DFT results

1. spinel CdCr2S4 (space group Fd-3m): r2SCANh lattice constant a 10.278 Å; vs experiment: a = 10.21 Å (spinel)
2. perovskite RbMnF3 (space group Pm-3m): LDA (remark: in its own antiferromagnetic order) net moment 0.00 μB/atom
3. vacancy-ordered double perovskite Cs2SnI6: rev-vdW-DF2 lattice constant a 11.618 Å; vs experiment: a = 11.628 Å (cubic vacancy-ordered perovskite, powder XRD)
4. alpha-Na2B4O7: r2SCANh calculated band gap 6.15 eV
5. Ca4GdO(BO3)3 (space group Cm): LDA elastic constant C33 177 GPa, elastic constant C44 24.6 GPa, elastic constant C66 51.5 GPa
6. cubic Co3O4: r2SCAN+D4 elastic constant C33 321 GPa, elastic constant C44 110 GPa, elastic constant C66 110 GPa
7. IrGe (space group Pnma): revPBE volume 16.2 Å³/atom; vs experiment: volume = 15.37 Å³/atom (diffraction)
8. Li2ZrF6 (space group P-31m): r2SCAN+rVV10 (remark: the highest polar mode's) TO phonon at Γ 499 cm⁻¹
9. Ba3MgTa2O9 (space group P-3m1): r²SCAN cohesive energy 6.60 eV per atom
10. BaAg2SnS4 (space group I222): vdW-DF3-opt2 energy of formation -0.82 eV/atom
11. NiO (space group Fm-3m): MS2 volume 9.0 Å³/atom; vs experiment: volume = 9.11 Å³/atom (diffraction)
12. NbIr (space group P4/mmm): r2SCAN+rVV10 energy of formation -0.58 eV/atom
13. ottemannite Sn2S3: AM05 volume 23.9 Å³/atom; vs experiment: volume = 23.34 Å³/atom (diffraction)
14. YB6 (space group Pm-3m): r2SCAN0 isotropic shear modulus 82.1 GPa, isotropic Young's modulus 215 GPa, isotropic Poisson's ratio 0.307, elastic constant C11 497 GPa, elastic constant C12 29.6 GPa, elastic constant C13 29.6 GPa; vs experiment: Young's modulus = 383 GPa
15. EuCdGeSe4 (space group Ama2): optB88-vdW (remark: in its own antiferromagnetic order) net moment 0.00 μB/atom
16. BaSn2S5 (space group Pccn): HSE06 calculated band gap 2.63 eV; vs experiment: BaSn2S5 (orthorhombic): band gap = 2.35 eV (single crystal, approximate value)
17. NaH3Se2O6 (space group P21/c), structure from r2SCAN relaxation: HSE06 calculated band gap 5.81 eV; vs experiment: optical gap = 4.9 eV (single crystal, 298 K, approximate value, optical absorption edge)
18. sillenite Bi12SiO20: BEEF-vdW isotropic shear modulus 25.9 GPa, isotropic Young's modulus 66.5 GPa, isotropic Poisson's ratio 0.281, elastic constant C11 104 GPa, elastic constant C12 23.8 GPa, elastic constant C13 23.8 GPa; vs experiment: shear modulus = 33 GPa, Young's modulus = 84 GPa, Poisson's ratio = 0.28, C11 = 129 GPa (sillenite), C12 = 29.7 GPa (cubic, single crystal, 298 K)
19. BaMnF4 (space group Cmc21): BEEF-vdW calculated least direct gap 3.16 eV
20. Sr2Bi2O5 (space group Pnma): optB88-vdW lattice constant a 14.395 Å, lattice constant b 6.216 Å, lattice constant c 7.668 Å; vs experiment: a = 14.293, b = 6.172, c = 7.651 Å (XRD, on the paper's own axes)
21. Na5Al3F14 (space group P4/mnc): LDA calculated band gap 6.88 eV
22. VOCl (space group Pmmn): PBE+U calculated band gap 1.76 eV; vs experiment: band gap = 2.0 eV (orthorhombic layered oxyhalide (FeOCl type), optical absorption)
23. rock-salt LiBr, structure from r2SCAN relaxation: r2SCAN with independent particles and HSE06's gap, at long wavelengths refractive index 1.82, birefringence 0.000; vs experiment: refractive index = 1.784 (at 589 nm, 298 K)
24. full-Heusler Ni2ZrSn: r2SCAN, corrected for spin-orbit coupling energy of formation -0.49 eV/atom